compound; space group; system; theory; remark; result; measured
alpha-quartz SiO2; P3221; (0001) surface, 11.0 Å film; MS2; -; electron affinity 4.57 eV; SiO2 (amorphous): electron affinity 0.9 eV (298 K)
MgZn₅S₃Te₃; Pm; neutral Te vacancy (site 2 of 3), 24-atom cell; PBE+D3(BJ); -; "calculated widest gap near the Fermi level 1.296 eV; calculated gap between filled and empty levels 1.296 eV"; -
CaCuP; P63/mmc; (11-20) surface, 8.0 Å film; DFT (PBEsol); -; ionization potential 3.68 eV; -
WMoS4; Pmmn; -; DFT-LDA; -; calculated band gap 0.75 eV; WMoS4 (alloy, P63/mmc): band gap 1.4 eV (photoluminescence at ambient conditions)
VTiSi₂; Cmmm; (010) surface plane, 4.2 Å film; DFT (PBEsol); -; density of states within about 0.2 eV of the Fermi level 0.827 states/eV per atom; -
Sc₂Ge₂Te₅; P3̄m1; neutral Sc vacancy, 36-atom cell, from the pure elements; DFT (PBE); doubtful: it includes the strain energy of another functional's geometry; formation energy 4.12 eV; -
TaGeSi; P3₂12; (0001) surface plane, 4.4 Å film; DFT (PBEsol); -; "mean distance to the nearest neighbour 2.547 Å; distance between the film's outermost nuclei 2.790 Å; shortest distance between two atoms 2.494 Å"; -
InGaSb2; P3m1; (11-20) surface, 8.9 Å film; DFT (PBEsol); -; surface energy 0.39 J/m²; -
EuY₂Se₄; I4̄2d; neutral Eu vacancy, 28-atom cell, from the pure elements; DFT (r2SCAN); doubtful: it includes the strain energy of another functional's geometry; formation energy 4.79 eV; -
TiFe; Pm-3m; neutral Ti vacancy, 32-atom cell; DFT (r2SCAN); -; density of states within about 0.4 eV of the Fermi level 0.381 states/eV per atom; -
Li₂NbBiO₆; R3̄; W replacing Nb, 1 in 4; DFT (PBEsol); -; "calculated widest gap near the Fermi level 1.161 eV; calculated gap between filled and empty levels 0.000 eV"; -
CoFe; P21/m; -; DFT (PBE); -; volume 11.5 Å³ per atom; CoFe (Pm-3m): volume 11.66 Å³/atom (diffraction)